Calculated properties

r²SCAN+rVV10 predicts that CuHTe in P213, No. 198 has a crystallographic density Dx of 5.12 g/cm³, a decomposition energy ΔEd (compound minus competing phases) of 158 meV/atom and an atomization energy per atom of 2.88 eV per atom. DFT-HSE06 predicts that Li2Ca2MgSn2Te6 in R3m has a computed minimum direct band gap of 1.14 eV. r²SCAN+U predicts that cryolite-type Na3CuF6 has a mean specific surface energy of the Wulff polyhedron of 0.57 J m⁻², a surface area fraction of the dominant form on the equilibrium crystal shape of 25 %, an ECS flatness of 1, a degree of elongation of the equilibrium particle shape of 1.03, a sphericity of the Wulff shape of 0.94 and a formation energy at a particle size of 5 nm of -2.455 eV per atom. r²SCAN+rVV10 predicts that CoSbSe in Pmn21, No. 31 has a crystallographic density Dx of 7.84 g/cm³, a decomposition energy ΔEd (compound minus competing phases) of -63 meV/atom and an atomization energy per atom of 3.82 eV per atom. Experimentally, CoSbSe (marcasite type, Pnnm) has a density of 7.68 g/cm³ (298 K, X-ray density). r²SCAN+rVV10 gives In2CrTe4 in P-3m1, No. 164 a V/N of 33 Å³ per atom. QSGW with the vertex gives Pb2InTe2I in Cmcm, No. 63 a vertex-corrected QSGW band gap of 0.80 eV and a minimum direct band gap from QSGW with vertex corrections of 0.90 eV. DFT-r2SCAN gives TaVO5 in Pnma, No. 62 a V/N of 16 Å³ per atom. When it is measured, the volume is 16.19 Å³/atom (diffraction). DFT-HSE06 predicts that HgInAlTe4 in I-4, No. 82 has a computed VBM–CBM gap of 1.8 eV. r²SCANh gives Cu14MgHg6In13BS35 in P1, No. 1 a computed VBM–CBM gap of 0.8 eV. DFT-r2SCAN predicts that Ac3Cu4Ge4 in Immm, No. 71 has a modulus of elasticity in shear of 49 GPa and a modulus of elasticity in tension of 123 GPa. DFT-r2SCAN predicts that PrRh4Hg2B2 in P6/mmm has a K0 of 123 GPa. DFT-r2SCAN predicts that RbHfZr2TaN5 in R3m, No. 160 has a V/N of 13 Å³ per atom. DFT-r2SCAN gives Cs2TeO4 in Pnma a crystallographic density Dx of 4.54 g/cm³, a decomposition energy ΔEd (compound minus competing phases) of -114 meV/atom and an atomization energy per atom of 3.67 eV per atom. DFT-r2SCAN predicts that Ta14AuS2 in I4/mmm has a crystallographic density Dx of 14.98 g/cm³, a decomposition energy ΔEd (compound minus competing phases) of 124 meV/atom, an atomization energy per atom of 7.27 eV per atom and an electronic DOS g(EF) of 0.89 per eV per atom. r²SCAN+rVV10 gives VMnP in P-62m, No. 189 a net spin moment of 0.2 μ_B/atom. DFT-r2SCAN gives La2UO6 in Immm, No. 71 an E_form of -3.7 eV per atom. DFT-r2SCAN predicts that the (10-10) facet of Ru3Ir in P63/mmc, No. 194 has a surface energy per unit area of 3.2 J m⁻². DFT-r2SCAN gives the point defect V(W)^0 in NaY5W12O32 in P2/m, No. 10 a total magnetic moment change ΔM upon vacancy formation of 0.00 μ_B. DFT-r2SCAN gives NiRh3Al5O in P-4m2, No. 115 a V/N of 13 Å³ per atom. DFT-r2SCAN predicts that the (110) surface of Os2ZrSi in Fm-3m has a work function φ of 4.2 eV. DFT-r2SCAN gives Pd2Sn3 in P63/mmc, No. 194 a computed VBM–CBM gap of 0.0 eV. DFT-r2SCAN gives CuAu in Pmma, No. 51 an E_form of -0.1 eV per atom. Experimentally, CuAu (P4/mmm) has a formation enthalpy of -17.99 kJ/mol (320 K, liquid tin solution calorimetry). DFT-r2SCAN gives the (100) surface of AlRhF6 in Fm-3m an ionisation energy of 8.2 eV. DFT-r2SCAN predicts that BeCN2 in P-3c1, No. 165 has an E_form of -0.6 eV per atom.